DFT (r2SCAN) predicts that Al5P3As2 (space group I-4m2, no. 119) (-2.25% biaxial strain in the (110) plane, other dimensions held) has a mean distance to the nearest neighbour of 2.365 Å, a shortest distance from Al to its first shell of neighbours of 2.348 Å and a longest distance from Al to its first shell of neighbours of 2.403 Å.
DFT (LDA) gives YScTa2O8 (space group P2, no. 3) (+0.75% uniaxial strain along [100]) a longest distance from Y to its first shell of neighbours of 2.324 Å and a mean transverse strain of -0.601 %.
SevenNet-l3i5 (machine-learned potential) gives Mg3ZnS4 (space group Cm, no. 8) a formation energy of -1.26 eV/atom.
vdW-DF-cx gives Sc2InGaO6 (space group R3, no. 146) a mean electron effective mass of 0.43 m_e.
Experimentally, CsCuCl3 (P6122) has a volume of 26.94 Å³/atom (diffraction). CHGNet 0.3.0 (machine-learned potential) predicts that high-temperature hexagonal CsCuCl3 has a volume of 27.9 Å³/atom.
DFT (PBEsol) gives Ag2Ni3SbO8 (space group R-3m, no. 166) a net magnetic moment of 0.21 μB/atom.
HSE06@PBE gives BaSrZr2O6 (space group P4/mmm, no. 123) (+3% biaxial strain in the (001) plane) a computed smallest direct gap of 5.206 eV.
Experiment gives unstrained BiPd (Cmc21) a volume of 20.90 Å³/atom (diffraction). PET-OMAD-S (machine-learned potential) predicts that polarite (BiPd) (+0.5% biaxial strain in the (001) plane) has a volume of 20.9 Å³/atom.
DFT (PBEsol) predicts that an atomically thin sheet of W2MoS5Se (+0.5% uniaxial strain along a shortest lattice vector) has a lattice constant a of 5.507 Å, a lattice constant b of 9.483 Å, a mean distance to the nearest neighbour of 2.408 Å, a height between the outermost atoms of 3.282 Å, a shortest distance from S to its first shell of neighbours of 2.392 Å and a longest distance from S to its first shell of neighbours of 2.403 Å.
DFT (PBEsol) predicts that hcp Ru (space group P63/mmc) (remark: without LO-TO splitting) has a highest zone-center phonon frequency of 268 cm-1.
revPBE predicts that fcc LaH3 (-0.5% uniaxial strain along [110]) has a volume of 11.0 Å³/atom.
MACE-MPA-0 (machine-learned potential) gives TaNb3P4 (space group Pmmm, no. 47) a volume of 15.1 Å³/atom.